Calculated properties

## Mo2IrNi [I4/mmm, No. 139]
DFT-PBEsol results
formation energy per atom: -0.1 eV per atom

## karrooite (MgTi2O5) [Cmcm]
rSCAN results
remark: doubtful: it includes the strain energy of another functional's geometry
formation energy per atom: -3.3 eV per atom
observed: formation enthalpy -2509 kJ/mol (298 K, NIST-JANAF thermochemical tables)

## SbP3O4F4 [P1, No. 1]
r2SCAN+D4 results
formation energy per atom: -2.0 eV per atom

## LiPr2S3H [Immm, No. 71]
DFT-r2SCAN results
formation energy per atom: -1.9 eV per atom

## Sc4As3S [Cmmm, No. 65]
r2SCAN+rVV10 results
remark: doubtful: it includes the strain energy of another functional's geometry
formation energy per atom: -1.8 eV per atom

## Sb3AsO4F4 [P1]
SevenNet-0+D3(BJ) (machine-learned potential) results
formation energy per atom: -1.8 eV per atom

## delafossite copper aluminum oxide [R-3m, No. 166]
RPA@r2SCAN results
formation energy per atom: -2.4 eV per atom

## La2C [P-3m1, No. 164]
LDA+SOC results
remark: doubtful: it includes the strain energy of another functional's geometry
formation energy per atom: -0.1 eV per atom